At the DFT-r2SCAN level, a neutral In vacancy defect (VIn) in Ag5 Au1 In2 [No. 55] (32-atom supercell) shows a D(E) averaged from about 0.4 eV below to about 0.4 eV above EF of 0.279 states/eV per atom.
According to DFT-HSE06, LaCe3Ni4Bi4 [P-43m] has a maximum local spin moment of 0.990 μB.
According to optB86b-vdW, Cl6 Li2 Rb1 Y1 [No. 148] has a computed direct band gap of 5.342 eV.
According to DFT-HSE06, Cl substituting for Se in CaYSe2 [R-3m] (1 in 14) has a D(E) averaged from about 0.4 eV below to about 0.4 eV above EF of 0.314 states/eV per atom.
According to r2SCAN+rVV10, neutral interstitial O (O_i) in Ba2 O7 P1 V1 [No. 8] (relative to the pure elements, supercell of 33 atoms) has a ΔEf of 0.40 eV.
According to DFT-HSE06, the (100) Cd5 O1 S4 surface [No. 119] (d_slab = 4.1 Å) has an average nearest-neighbor distance of 2.355 Å and a shortest interatomic distance d_min of 2.090 Å.
According to OFR2, Mo1 N8 U2 W1 [No. 139] has a D(E) averaged from about 0.4 eV below to about 0.4 eV above EF of 0.507 states/eV per atom.
According to DFT-r2SCAN, the (100) Cd4 Fe1 O1 Se4 surface [No. 82] (d_slab = 18.1 Å) has a surface energy per unit area of 0.65 J m⁻².
At the MVS level, the (010) Ga4 Sc1 Zr1 surface [No. 44] (d_slab = 13.1 Å) shows a work function Φ of 4.35 eV.
At the DFT-HSE06 level, Cd1 Hg3 S2 Te2 [No. 8] shows a D(E) averaged from about 0.4 eV below to about 0.4 eV above EF of 0.053 states/eV per atom.
According to PET-MAD-S 1.6 (machine-learned potential), the (11-20) Hf2 Mg3 surface [No. 166] (d_slab = 7.9 Å) has a surface energy per unit area of 1.38 J m⁻².
According to DFT-r2SCAN, Al2 Ga1 Mn1 [No. 139] has a D(E) averaged from about 0.2 eV below to about 0.2 eV above EF of 0.388 states/eV per atom, a mean magnitude of the group velocity on the Fermi surface of 4.844 10⁵ m/s, a spin polarization near EF of 0.89 % and a maximum local spin moment of 2.832 μB.
At the r2SCANh level, a Mo dopant on a Ca site (MoCa) in monocalcium aluminate [No. 11] (1 out of 4) shows a computed maximum gap around the Fermi energy of 3.218 eV, a computed highest occupied to lowest unoccupied eigenvalue gap of 3.218 eV, a total spin moment per cell of 4 μB and a maximum local spin moment of 2.437 μB.
At the PET-OMat-S (machine-learned potential) level, Au1 Pd5 [No. 65] (remark: without LO-TO splitting) shows a highest Γ-point phonon frequency of 196 1/cm.
According to DFT-PBEsol, Ir1 O2 Pt1 Ra1 Se4 [No. 5] has a D(E) averaged from about 0.4 eV below to about 0.4 eV above EF of 0.682 states/eV per atom.
In the lab, GaSe (P63/mmc) shows a volume of 24.24 Å³/atom (diffraction). At the r2SCAN+D3(BJ) level, gallium(II) selenide [No. 12] shows an average volume per atom of 24.6 Å³ per atom.
According to DFT-PBEsol, Be1 Cs4 P2 [No. 166] has a formation enthalpy of -0.38 eV/atom.
According to MACE-MPA-0+D3(BJ) (machine-learned potential), La1 S1 Se1 [No. 8] has a formation enthalpy of -1.84 eV/atom.
At the vdW-DF2 level, a Cl dopant on a C site (ClC) (site 3 of 3) in C3 Cr1 Ta1 Zr1 [No. 44] (1 out of 15) shows a D(E) averaged from about 0.4 eV below to about 0.4 eV above EF of 0.358 states/eV per atom, a spin polarization near EF of 17.41 %, a total spin moment per cell of 8.379 μB and a maximum local spin moment of 2.089 μB.
According to PET-OMat-S (machine-learned potential), a Pd dopant on an Al site (PdAl) in manganese aluminum boride MAB phase (1 out of 5) has an energy of substitution of 0.82 eV.
At the DFT-HSE06 level, the (101) surface of SrCoZnP [P4/nmm] (3.5 Å film) (remark: doubtful) shows a D(E) averaged from about 0.2 eV below to about 0.2 eV above EF of 0.305 states/eV per atom.
According to DFT-PBEsol, a neutral La vacancy defect (VLa) (next to 5 Cl and 1 In) in Cl5 In1 La4 [No. 12] (relative to the pure elements, supercell of 30 atoms) has a ΔEf of 1.29 eV.
According to OFR2, FeCuIr4Al8 [Pmmm] has a computed band gap of 0.00 eV.
According to DFT-r2SCAN, Bi1 In1 Mg2 [No. 59] has a computed band gap of 0.00 eV.